{"compound": "BaB2O4", "space_group": "I422, No. 97", "method": "r2SCAN", "calculated minimum direct band gap [eV]": 5.95}
{"compound": "YGaF6", "space_group": "R-3, No. 148", "method": "HSE06", "calculated minimum direct band gap [eV]": 9.23}
{"compound": "β-SnB4O7", "method": "HSE06", "calculated minimum direct band gap [eV]": 5.44, "calculated band gap in the presence of spin-orbit coupling [eV]": 4.75}
{"compound": "MgCd2BeS4", "space_group": "I-4, No. 82", "method": "HSE06", "calculated minimum direct band gap [eV]": 3.33, "calculated band gap in the presence of spin-orbit coupling [eV]": 3.30, "density ρ [g/cm³]": 3.74, "formation energy with respect to competing phases [meV atom⁻¹]": 39}
{"compound": "GeSi3HBr", "space_group": "P21/m", "method": "HSE06", "calculated minimum direct band gap [eV]": 1.86, "calculated band gap in the presence of spin-orbit coupling [eV]": 1.83, "density ρ [g/cm³]": 2.60, "formation energy with respect to competing phases [meV atom⁻¹]": 42}
{"compound": "V2O5", "space_group": "P4mm, No. 99", "method": "HSE06", "calculated minimum direct band gap [eV]": 2.48, "density ρ [g/cm³]": 3.07, "formation energy with respect to competing phases [meV atom⁻¹]": 16, "lab value": "V2O5 (Pmmn): smallest direct gap = 2.3 eV (powder, diffuse reflectance); V2O5 (shcherbinaite, Pmmn): density = 3.36 g/cm³ (synthetic)"}
{"compound": "BaTiTeO6", "space_group": "P312, No. 149", "method": "HSE06", "calculated minimum direct band gap [eV]": 4.19, "calculated band gap in the presence of spin-orbit coupling [eV]": 4.18}
{"compound": "beta-InSe", "space_group": "P63/mmc", "method": "HSE06", "calculated minimum direct band gap [eV]": 1.08, "calculated band gap in the presence of spin-orbit coupling [eV]": 1.05, "lab value": "band gap = 1.27 eV (300 K, optical absorption), band gap = 1.34 eV (single crystal, 17 K, optical absorption edge)"}